Calculations on Sc4InN5 in R-3m (+1.5% uniaxial strain along [11-20]) with DFT (PBEsol) (remark: doubtful) yield an electron band mass of 0.36 mₑ.
Calculations on GdYbAl$_{2}$O$_{6}$ in P-3m1, #164 with DFT (PBEsol) yield a volumetric mass density of 6.856 g/cc, a mean NN distance of 1.929 Å, a unit-cell parameter a of 3.435 Å, a unit-cell parameter c of 11.38 Å and an average of the 6 shortest interatomic distances from the Gd site of 2.263 Å.
With DFT (r2SCAN), we obtain for Ti$_{3}$Ta$_{3}$Ru$_{4}$Cu$_{2}$ in P-3m1, #164 (-1.2% biaxial strain parallel to (0001)) a strain energy of 4.761 meV atom⁻¹ and an average of the two in-plane principal stresses (tension taken as positive) of -4.408 GPa.
In the lab, HfIr3 (Pm-3m) shows a volume of 15.23 Å³/atom (diffraction). Calculations on Cu3Au-type HfIr$_{3}$ with DFT (PBEsol) yield a V/N of 15.1 Å3/atom.